Calculated properties

compound, space group, case, theory, remark, theoretical band gap [eV], measured
tetragonal GeS₂, I4̄2d, -, GW (G0W0@PBE), -, 3.73, GeS2 (phase not stated): band gap 3.4 eV
Be₂ZnF₆, C222, -, HSE06@PBE, -, 8.40, -
Ga₆AlP₂As₅, Cm, -0.5% uniaxial strain along [100], MS2, -, 1.25, -
Mg₂Zn₄Se₃Te₃, P3m1, -, HSE03, -, 1.50, -
Y₅Pb₃, P6₃/mcm, +2% biaxial strain in the (10-10) plane, DFT (PBEsol), -, 0.00, -
Na3VAs2Cl2, Fmm2, -, GW (G0W0@PBE), -, 2.06, -
rock-salt NaF, Fm3̄m, at 2 GPa, r2SCAN meta-GGA, -, 7.58, NaF (Fm-3m) at ambient pressure: band gap 11.5 eV (approximate)
LaLi₂AlO₄, C2/m, at 10 GPa, HSE06@PBE, -, 4.19, -
HfTiSn₃S₅Se₅, P3m1, -, PBE0, -, 1.44, -
zinc-blende InP, -, -1.5% biaxial strain in the (001) plane, DFT (PBEsol), -, 0.61, unstrained InP (F-43m): band gap 1.42 eV
InAlN₂, Cm, +3% uniaxial strain along [100], HSE06+D3(BJ), -, 2.46, "Al0.5In0.5N (alloy, wurtzite, P63mc): optical gap 2.56 eV (film, sputtered on sapphire, degenerate n-type 10^20-10^21 cm-3, Burstein-Moss shifted)"
WO₃, P4/nmm, +4.5% shear strain between [001] and [110], WC, -, 0.52, unstrained WO3 (P21/c): band gap 2.7 eV
Ru₃Ir, Imm2, -0.8% biaxial strain in the (100) plane, DFT (PBEsol), -, 0.00, -
Ba₂ZrMnO₆, P4/mmm, -, r2SCAN+rVV10, not the ground state, 0.25, -
cubic perovskite PbSnO₃, -, -, GW (G0W0@PBE), -, 2.30, "PbSnO3 (Fd-3m): band gap 2.8 eV (powder, UV-vis diffuse reflectance)"
SnGeRhVTe6, -, sheet, HSE06 hybrid DFT, -, 1.00, -
LuAlZrO₅, Amm2, at 6 GPa, HSE06@PBE, -, 5.75, -
Ga2PAs, Pm, -1.2% biaxial strain in the (010) plane, GW (G0W0@PBE), -, 1.58, "unstrained Ga2PAs (alloy, F-43m): band gap 2.0 eV (300 K)"
rock-salt CsCl, Fm3̄m, at 2 GPa, DFT (PBE), -, 5.09, CsCl (Pm-3m) at ambient pressure: band gap 8.3 eV
Sn₂Al, I4/mmm, -4.5% uniaxial strain along [110], DFT (PBE), -, 0.00, -
HgGeS2, -, sheet, r2SCAN+rVV10, -, 0.25, -
Si₅Ge₂CSn₂, Imm2, -, DFT-LDA, -, 0.00, -
KAgO, F4̄3m, -, DFT (PBEsol), -, 0.00, -
LiCuGa₂S₄, Fmm2, -, DFT (PBEsol), doubtful, 1.23, -